Compound & Space group & System & Method & Remark & Result & experiment \\
\hline
C8H26Al2N4 & P-1 & - & rVV10 & doubtful: the cell isn't fully relaxed & volume 8.2 Å³/atom & - \\
CuAu-ordered copper indium disulfide & - & biaxially strained by -0.8% in the (001) plane & PBE0 & - & computed band gap 1.29 eV & unstrained CuInS2 (chalcopyrite, I-42d): band gap = 1.55 eV (direct) \\
Pt3Ni5Ge3Si5 & Cm & 6 GPa & HISS & - & computed band gap 0.00 eV & - \\
C4H6N4O3S2 & P-1 & biaxially strained by -0.5% in the (100) plane & LDA & - & computed band gap 3.28 eV & - \\
Ce2O2S & P-3m1 & - & SevenNet-l3i5 (machine-learned potential) & - & volume 18.4 Å³/atom & - \\
Ta2In3 & P4/m & - & MACE-MPA-0 (machine-learned potential) & - & volume 20.1 Å³/atom & - \\
Mg2SnSiN4 & I-4 & biaxially strained by -1.5% in the (001) plane & PBEsol & - & lowest optical phonon at the zone centre (negative if imaginary) 220.8 cm⁻¹; mean electronic relative permittivity 5.257; long-wavelength refractive index (mean over directions) 2.293; birefringence (extraordinary less ordinary index) 0.090 & - \\
In3CuAl3Ge2 & P-62m & - & LDA & doubtful: it includes the strain energy of another functional's geometry & formation energy 0.05 eV/atom & - \\
In3Te4 & R-3m & - & vdW-DF & - & density of states within about 0.2 eV of the Fermi level 0.205 states/eV per atom & - \\
ScF3 (scandium(III) fluoride) & Pm-3m & uniaxial strain ε = -1% along [110] & MACE-MPA-0 (machine-learned potential) & - & volume 16.9 Å³/atom & unstrained ScF3 (Pm-3m): volume = 16.15 Å³/atom (300 K, diffraction) \\
ScZrNi4Al2 & P-6m2 & - & PBEsol & - & density of states within about 0.2 eV of the Fermi level 0.761 states/eV per atom; shear modulus (Hill average) 55.26 GPa; Young's modulus (Hill average) 147.2 GPa; elastic constant C11 229.6 GPa; elastic constant C12 117.3 GPa; elastic constant C13 103.0 GPa & - \\
Li2FeAlO4 & Pmn21 & - & PBEsol & - & lattice constant a 6.174 Å; lattice constant b 5.480 Å; lattice constant c 4.953 Å; density 3.185 g/cm³; mean distance to the nearest neighbour 1.836 Å & - \\
LuPt3Ge & P4mm & - & PBEsol & - & bulk modulus 137 GPa & - \\
Ti8Ru3Pd & P4/mmm & - & PET-OMat-S (machine-learned potential) & - & lowest optical phonon at the zone centre (negative if imaginary) 52.55 cm⁻¹ & - \\
Cs2PtBr6 & Fm-3m & on the lattice of Cs2NpBr6 & PBEsol+U & - & bulk modulus 5 GPa & - \\
Ca4Ir2RuPtN4 & Fmmm & - & r²SCAN & - & density 7.489 g/cm³; mean distance to the nearest neighbour 2.097 Å; lattice constant a 7.454 Å; lattice constant b 7.526 Å; lattice constant c 14.18 Å; mean distance from the Ru site to its 2 nearest neighbours 1.816 Å & - \\